{"compound": "RuZrSi₄", "space_group": "Amm2", "method": "PBEsol", "volume per atom [Å³/atom]": 14.6}
{"compound": "FeMgPbH₆", "space_group": "F-43m", "system": "4 GPa", "method": "revPBE", "volume per atom [Å³/atom]": 9.2}
{"compound": "Al2MnCu", "space_group": "P4/mmm", "method": "PBE", "volume per atom [Å³/atom]": 13.2}
{"compound": "KYScTaO6", "space_group": "P4mm", "method": "PBE+D3(BJ)", "volume per atom [Å³/atom]": 13.0}
{"compound": "ZnSiN2", "space_group": "P3m1", "system": "at 10 GPa", "method": "PBE", "volume per atom [Å³/atom]": 10.2}
{"compound": "HfPtS4", "space_group": "P2/m", "system": "-0.75% biaxial strain in the (100) plane", "method": "PET-MAD-S 1.6+D3(BJ) (machine-learned potential)", "volume per atom [Å³/atom]": 20.4}
{"compound": "NiCoWMn", "space_group": "Fmmm", "system": "biaxially strained by +1.5% in the (001) plane", "method": "PET-OMAD-S (machine-learned potential)", "volume per atom [Å³/atom]": 11.7}
{"compound": "zinc oxide", "expt.": "volume 11.90 Å³/atom (298 K, diffraction)", "method": "PBEsol", "volume per atom [Å³/atom]": 11.8}
{"compound": "NiRbCs₂F₆", "space_group": "C2/m", "method": "PBE+U", "volume per atom [Å³/atom]": 20.0}
{"compound": "ZnGeO₂", "space_group": "Cmc2₁", "system": "4.5 GPa", "method": "LDA", "volume per atom [Å³/atom]": 10.8}
{"compound": "V₃Zr₂ErSi₆", "space_group": "Immm", "method": "PBE", "volume per atom [Å³/atom]": 16.1}
{"compound": "tungsten trisulfide", "space_group": "Pm-3m", "method": "PBEsol", "volume per atom [Å³/atom]": 24.9}
{"compound": "TaBiBa₂O₆", "space_group": "R-3", "system": "biaxially strained by -3% in the (0001) plane", "method": "vdW-DF2", "volume per atom [Å³/atom]": 16.7}
{"compound": "IrVSi", "space_group": "F-43m", "method": "LDA", "volume per atom [Å³/atom]": 15.2}
{"compound": "BaPbZr2O6", "space_group": "Amm2", "system": "at 6 GPa", "method": "PET-OMAD-S (machine-learned potential)", "volume per atom [Å³/atom]": 14.0}
{"compound": "Sn₂CoMnO₆", "space_group": "R3", "method": "CHGNet 0.3.0 (machine-learned potential)", "remark": "not the ground state", "volume per atom [Å³/atom]": 12.0}